We ran r2SCAN meta-GGA on Ba4Hg5In3 (space group Pm) and found that its density is 8.21 g/cm³, its energy above competing phases is 15 meV/atom, its cohesive energy is 2.07 eV/atom and its states at Fermi level is 0.63 per eV per atom.
When orthorhombic Sr$_3$BiFe$_4$O$_{12}$ (space group Pmm2, orthorhombic) is calculated with r2SCAN+U, the density is 6.30 g/cm³, the energy above competing phases is 29 meV/atom and the states at Fermi level is 0.11 per eV per atom.
We ran r2SCAN+rVV10 on KAsSe2 (space group Cc) and found that its density is 3.73 g/cm³, its energy above competing phases is -16 meV/atom and its cohesive energy is 3.06 eV/atom.
When tetragonal LiAlSi$_2$N$_4$ (space group I-4, tetragonal) is calculated with r2SCAN meta-GGA, the density is 3.16 g/cm³, the energy above competing phases is 35 meV/atom and the cohesive energy is 5.57 eV/atom.
We ran r2SCAN+rVV10 on TlGaS2 (space group I4/mcm) and found that its density is 6.01 g/cm³, its energy above competing phases is 32 meV/atom and its cohesive energy is 3.61 eV/atom. Measurements on TlGaS2 (C2/c) find a density of 5.72 g/cm³ (single crystal, 293 K).
When orthorhombic P$_2$O$_5$ (space group Fdd2, orthorhombic) is calculated with DFT (PBE), the density is 2.45 g/cm³, the energy above competing phases is -198 meV/atom and the cohesive energy is 5.15 eV/atom. Measurements on it find a density of 2.72 g/cm³ (O-form, orthorhombic). Measurements on P4O10 (amorphous) find a cohesive energy of 1626.8 kcal/mol (atomization enthalpy at 298 K, thermochemical enthalpies).
We ran DFT (PBEsol) on NdMg5Pt3 (space group Amm2) and found that its density is 8.02 g/cm³ and its states at Fermi level is 0.44 per eV per atom.
When tetragonal P (space group I4/mcm, tetragonal) is calculated with r2SCAN+rVV10, the density is 3.10 g/cm³, the energy above competing phases is 421 meV/atom, the cohesive energy is 3.13 eV/atom and the states at Fermi level is 0.33 per eV per atom. When P (cubic P4, I-43m) is measured, the density is 1820 kg/m³, or 1.82 g/cm³ (298 K). When P (white (P4 molecular), I-43m) is measured, the cohesive energy is 316.5 kJ/mol (standard enthalpy of atomization).
We ran r2SCAN+D4 on orthorhombic BiCdO$_2$I (space group Cmcm, orthorhombic) and found that its density is 7.66 g/cm³.
We ran r2SCAN meta-GGA on Sr2MnGaO5 (space group Cmc21) and found that its density is 5.16 g/cm³, its energy above competing phases is 45 meV/atom and its cohesive energy is 5.23 eV/atom.
When rhombohedral ScCuGe (space group R3m, rhombohedral) is calculated with r2SCAN meta-GGA, the density is 6.07 g/cm³, the energy above competing phases is 25 meV/atom, the cohesive energy is 4.62 eV/atom and the states at Fermi level is 0.13 per eV per atom.
We ran r2SCAN+U+rVV10 on Sr2FeO4 (space group Cmce) and found that its density is 5.35 g/cm³ and its energy above competing phases is -23 meV/atom.
We ran DFT (PBE) on NdTi3Sb4 (space group Fmmm) and found that its density is 7.15 g/cm³, its energy above competing phases is -35 meV/atom and its states at Fermi level is 0.39 per eV per atom.
We ran r2SCAN+U on monoclinic Fe$_2$O$_3$ (space group C2/c, monoclinic) and found that its density is 5.01 g/cm³ and its energy above competing phases is 88 meV/atom. In experiments on Fe2O3 (hematite, R-3c), the density is 5200 kg/m³ (293 K).
When high-temperature cubic Ni$_3$Sn is calculated with r2SCAN meta-GGA, the density is 9.71 g/cm³, the energy above competing phases is 56 meV/atom, the cohesive energy is 4.38 eV/atom and the states at Fermi level is 0.65 per eV per atom.
We ran r2SCAN meta-GGA on monoclinic FeAl$_3$O$_6$ (space group Cm, monoclinic) and found that its density is 3.92 g/cm³ and its cohesive energy is 6.05 eV/atom.
When Cs2NaAs7 (space group P21) is calculated with r2SCAN+rVV10, the density is 4.15 g/cm³, the energy above competing phases is 12 meV/atom and the cohesive energy is 2.86 eV/atom.
When trigonal FeI$_2$ (space group P-3m1, trigonal) is calculated with r2SCAN+rVV10, the density is 5.44 g/cm³, the energy above competing phases is 40 meV/atom and the cohesive energy is 2.92 eV/atom. Measurements on FeI2 (P-3m1) find a density of 5.31 g/cm³ (hexagonal) and a cohesive energy of 2.47 eV per atom (heats of formation).
When triclinic LiZnFeV$_2$O$_8$ (space group P1, triclinic) is calculated with r2SCAN+U, the density is 3.72 g/cm³.
When cubic Mg$_8$PdPb$_4$ (space group Pm-3m, cubic) is calculated with r2SCAN meta-GGA, the density is 5.87 g/cm³, the energy above competing phases is 53 meV/atom, the cohesive energy is 2.43 eV/atom and the states at Fermi level is 0.26 per eV per atom.
When LuAgCdTe3 (space group R3m) is calculated with r2SCAN+rVV10, the density is 6.78 g/cm³, the energy above competing phases is 43 meV/atom and the cohesive energy is 3.56 eV/atom.
We ran HSE06 hybrid DFT on monoclinic Ho$_2$O$_3$ and found that its density is 9.35 g/cm³ and its energy above competing phases is 45 meV/atom. Experiment gives Ho2O3 (Ia-3) a density of 8.35 g/cm³.
When tetragonal ScThN$_3$ (space group P4/mbm, tetragonal) is calculated with r2SCAN meta-GGA, the density is 7.99 g/cm³, the energy above competing phases is 257 meV/atom, the cohesive energy is 6.34 eV/atom and the states at Fermi level is 0.10 per eV per atom.
When trigonal Hf$_4$CoP (space group P321, trigonal) is calculated with r2SCAN meta-GGA, the density is 12.39 g/cm³, the energy above competing phases is 163 meV/atom, the cohesive energy is 6.14 eV/atom and the states at Fermi level is 0.74 per eV per atom.
We ran r2SCAN meta-GGA on orthorhombic VNiP (space group Pnma, orthorhombic) and found that its density is 6.79 g/cm³.
When cubic TiOsIrGa (space group F-43m, cubic) is calculated with r2SCAN meta-GGA, the density is 14.68 g/cm³ and the cohesive energy is 6.42 eV/atom.
We ran DFT (PBEsol) on RbZn2Sb2 (space group I4/mmm) and found that its density is 5.47 g/cm³ and its states at Fermi level is 0.21 per eV per atom.
We ran DFT (PBE) on tetragonal TaMoS (space group P4/nmm, tetragonal) and found that its density is 9.59 g/cm³, its energy above competing phases is 164 meV/atom, its cohesive energy is 6.31 eV/atom and its states at Fermi level is 0.75 per eV per atom.
When monoclinic Cu$_2$TcO$_3$ (space group C2/m, monoclinic) is calculated with r2SCAN meta-GGA, the density is 6.28 g/cm³, the energy above competing phases is 101 meV/atom and the cohesive energy is 4.75 eV/atom.
When CaNiN (space group P42/mmc) is calculated with r2SCAN+rVV10, the density is 4.32 g/cm³ and the cohesive energy is 4.76 eV/atom.
When hexagonal Li$_3$In (space group P6$_3$/mmc, hexagonal) is calculated with DFT (PBE), the density is 2.98 g/cm³, the energy above competing phases is 32 meV/atom, the cohesive energy is 2.01 eV/atom and the states at Fermi level is 0.47 per eV per atom.
We ran r2SCAN meta-GGA on wurtzite MgS and found that its density is 2.06 g/cm³, its energy above competing phases is 22 meV/atom and its cohesive energy is 3.99 eV/atom. Experiment gives MgS (Fm-3m) a cohesive energy of 4.04 eV per atom (with the zero-point energy taken out). Experiment gives MgS (cubic, Fm-3m) a density of 2.68 g/cm³ (298 K).